ordered Sc$_{0.5}$In$_{0.5}$N in R-3m, V$_\text{N}$ (q = 0), periodic cell with 28 atoms by GGA-PBEsol → average outward displacement of the defect's nearest neighbors 0.022 Å, greatest distance moved by any host atom 0.123 Å
Ni2InSb in Pmn21, (100) surface, 7.6 Å film by GGA-PBEsol → work function Φ 4.5 eV
MoTaSe$_4$ in Pmmn by optB88-vdW (remark: doubtful) → mean density of states in a window of roughly ±0.4 eV centred on E$_F$ 0.483 states/eV per atom
ordered SrCaSn$_{0.25}$Ge$_{0.75}$ in Pm by HSE (remark: doubtful: it includes the strain energy of another functional's geometry) → SrCaSn–SrCaGe mixing energy (Pnma endmembers as reference) 6.253 meV per atom
GeSi$_2$ in P-3m1, Si$_\text{Ge}$ (q = 0), biaxially strained by +1% in the (0001) plane ({111} in cubic notation), cell of 24 atoms, silicon-rich conditions by DFT-LDA → E$_f$ 0.1 eV
NiPtCo$_2$Fe$_2$ in P4mm by GGA-PBE → unit-cell edge length a 2.869 Å, unit-cell parameter c 8.837 Å
(110)-oriented NiPtFe$_2$ surface in Pmmm, 6.3 Å thick film by PET-OMat-S (machine-learned potential) → surface energy per unit area 1.9 J/m2
(110)-oriented aluminium nitride surface in F-43m, 6.2 Å thick film by HSE06@PBE → calculated minimum direct band gap 4.001 eV; vs lab value: AlN (F-43m): smallest direct gap 5.93 eV (film, spectroscopic ellipsometry)